We ran DFT-PBEsol on Co₃MnSc₂ (space group P3̄m1) and found that its formation energy is -0.21 eV per atom.
When PTeU (space group P4/nmm) is calculated with BEEF-vdW, the magnetic moment is 0.69 μB per atom. In the lab, PTeU (I4/mmm) shows a saturation moment per atom of 0.4567 μB (5 K, spontaneous moment from easy-axis magnetisation).
When RbKNaSb (space group P-6m2) is calculated with DFT (LDA), the hole mass (harmonic mean over directions) is 0.661 m_e and the energy relative to the P-3m1 structure is 4.02 meV/atom.
When C₅H₄P₂O₃Se₂ (space group P1̄) is calculated with r2SCAN+D3(BJ), the volume is 14.7 Å³ per atom.